Calculated properties

- CrHfAs2 (P-3m1): PBEsol cell volume per atom 17.6 Å³/atom
- GeTe2 (P21/c): rVV10 cell volume per atom 33.1 Å³/atom
- K2HfWO6 (Fm-3m): HSE06 cell volume per atom 12.8 Å³/atom
- Nb5In (P4/mmm), +2.4% biaxial strain in the (001) plane: PET-OMat-S (machine-learned potential) cell volume per atom 19.4 Å³/atom
- 1T-PtS2 (P-3m1), pressurized to 3 GPa: LDA cell volume per atom 16.0 Å³/atom; vs experiment: PtS2 (P-3m1) at ambient pressure: volume 18.26 Å³/atom (diffraction)
- Mg2Zn3SSe4 (R3m), -1.6% biaxial strain in the (10-10) plane: PET-OMat-S (machine-learned potential) cell volume per atom 23.7 Å³/atom
- Ru2Ti2CN (Pm): PBEsol (remark: doubtful: it relaxed to a cell whose proportions differ from the given one's by over 8%) cell volume per atom 11.5 Å³/atom
- Nb4N3 (R-3m): r²SCAN cell volume per atom 12.0 Å³/atom
- MoSbBi (I4/mmm), (001) biaxial strain, ε = +1%: r²SCAN+D3(BJ) cell volume per atom 25.3 Å³/atom
- MgCuSe2 (Cm): PBEsol cell volume per atom 22.8 Å³/atom
- Sn2CdS2Se (P3m1): PBEsol cell volume per atom 23.3 Å³/atom
- Mg5Sn3Se8 (R-3m): HSE06 cell volume per atom 23.3 Å³/atom
- Ta3Al5 (Cmmm): r²SCAN cell volume per atom 16.2 Å³/atom
- Si3Ge2Sn (I-4m2), under uniaxial strain of -1.2% in the [001] direction: LDA cell volume per atom 22.4 Å³/atom
- SrCa2As2 (P-3m1), (0001) biaxial strain, ε = -2.4%: optB88-vdW cell volume per atom 29.8 Å³/atom
- AlVO4 (F-43m), pressurized to 3 GPa: PBEsol cell volume per atom 20.5 Å³/atom
- LaIr2B2N (I4/mmm), under uniaxial strain of +1.6% in the [001] direction: LDA cell volume per atom 12.5 Å³/atom
- MgCd3HgTe5 (R3m): LDA cell volume per atom 33.5 Å³/atom
- Al6As5Sb (C222), pressurized to 3 GPa: GFN1-xTB (tight binding) cell volume per atom 21.4 Å³/atom
- BaSnF6 (R-3m), -1% uniaxial strain along [11-20]: HSE06 cell volume per atom 15.4 Å³/atom
- Mg2LaPd2 (I4/mmm): rVV10 cell volume per atom 22.1 Å³/atom
- PbGe2F6 (C2/m): LDA cell volume per atom 15.6 Å³/atom
- BSi2Sb (I-42d): r²SCAN cell volume per atom 18.5 Å³/atom
- MgPbSn2Te4 (P2/m), (001) biaxial strain, ε = +4.5%: HSE06 cell volume per atom 32.7 Å³/atom